Calculated properties

HSE06+D3 gives Li2TiBr6 (R-3) a volume per atom of 23.9 Å3/atom.

HSE06 hybrid DFT predicts that AlGeTe3 (R-3) has a volume per atom of 31.9 Å3/atom.

r2SCAN meta-GGA predicts that Pr4Pt3Te (Cmcm) has a volume per atom of 26.8 Å3/atom.

r2SCAN+rVV10 gives ordered HgTe0.5S0.5 (I-42d) a volume per atom of 29.9 Å3/atom.

r2SCAN meta-GGA predicts that BaGe7P10 (P1) has a volume per atom of 22.2 Å3/atom.

r2SCAN+rVV10 gives Ce2MgNi2 (P4/mbm) a volume per atom of 20.0 Å3/atom.

r2SCAN+rVV10 predicts that Cd2SiS4 (I-4) has a volume per atom of 22.6 Å3/atom.

When Ti3Cu4 (I4/mmm) is measured, the volume is 13.86 Å³/atom (diffraction). r2SCAN meta-GGA gives Ti3Cu4 (I4/mmm) a volume per atom of 13.7 Å3/atom.

r2SCAN+U gives Sr8Y3Cu8CrNb4O32 (Cm) a volume per atom of 12.3 Å3/atom.

r2SCAN meta-GGA gives MgZn2O3 (Immm) a volume per atom of 9.6 Å3/atom.

r2SCAN+rVV10 predicts that CoGe3S8F48 (C2/m) has a volume per atom of 13.9 Å3/atom.

In experiments on LaMoBO6 (P21/c), the volume is 12.84 Å³/atom (173 K, diffraction). r2SCAN meta-GGA gives LaMoBO6 (P21/c) a volume per atom of 12.9 Å3/atom.

r2SCAN meta-GGA gives V72Ge23AsN24 (Fmm2) a volume per atom of 11.8 Å3/atom.

r2SCAN meta-GGA predicts that CuC4NH3I (P-1) has a volume per atom of 13.5 Å3/atom.

In the lab, BaYAgSe3 (Cmcm) shows a volume of 26.36 Å³/atom (diffraction). r2SCAN+rVV10 gives BaYAgSe3 (Cmcm) a volume per atom of 26.7 Å3/atom.

r2SCAN meta-GGA gives LiGa3As2Te2 (P-4m2) a volume per atom of 26.0 Å3/atom.

r2SCANh predicts that ScGa15Al16As32 (I-42m) has a volume per atom of 22.9 Å3/atom.

HSE06 hybrid DFT predicts that K2SrTaNb5Cl18 (P1) has a volume per atom of 25.2 Å3/atom.

In experiments on Cu3VS4 (P-43m), the volume is 19.59 Å³/atom (diffraction). r2SCAN meta-GGA predicts that sulvanite (Cu3VS4) has a volume per atom of 19.4 Å3/atom.

As measured, ZnMoO4 (P-1) has a volume of 14.27 Å³/atom (diffraction). r2SCAN+U+rVV10 gives zinc molybdate (C2/m) a volume per atom of 13.2 Å3/atom.

r2SCAN meta-GGA predicts that kappa-phase Hf9Mo4S has a volume per atom of 19.7 Å3/atom.

r2SCAN+rVV10 predicts that HfTaC2 (R-3m) has a volume per atom of 11.7 Å3/atom.

r2SCAN meta-GGA predicts that V6MoMn (P4/mmm) has a volume per atom of 13.3 Å3/atom.

r2SCAN+rVV10 gives Cd5Sn (P-6m2) a volume per atom of 22.2 Å3/atom.

r2SCAN+rVV10 gives SrSnGeO5 (C2/c) a volume per atom of 13.4 Å3/atom.

r2SCAN meta-GGA gives ZrPtZn (Pnma) a volume per atom of 17.4 Å3/atom.

optB86b-vdW predicts that Ga7SbP8Se32 (I222) has a volume per atom of 27.7 Å3/atom.

r2SCAN meta-GGA gives Hf5CrSb2 (I4/mcm) a volume per atom of 20.8 Å3/atom.

HSE06 hybrid DFT gives Pr2Mo3O12 (C2/c) a volume per atom of 15.0 Å3/atom.

r2SCAN meta-GGA predicts that TiNb7Ga24 (P4/mmm) has a volume per atom of 15.6 Å3/atom.

In experiments on TaS2 (Fmm2), the volume is 35.06 Å³/atom (diffraction). optB86b-vdW predicts that 3R-TaS2 (R3m) has a volume per atom of 19.4 Å3/atom.

Experimentally, Zn2TiO4 (P4322) has a volume of 10.81 Å³/atom (diffraction). r2SCAN meta-GGA predicts that zinc orthotitanate (P4322) has a volume per atom of 10.8 Å3/atom.